First-principles data

Compound & Space group & Method & Atomic volume [A^3/atom] & expt. \\
\hline
Se2 Sn1 & P21/c & rev-vdW-DF2 & 31.3 & Se2 Sn1 (P-3m1): volume = 25.73 Å³/atom (diffraction) \\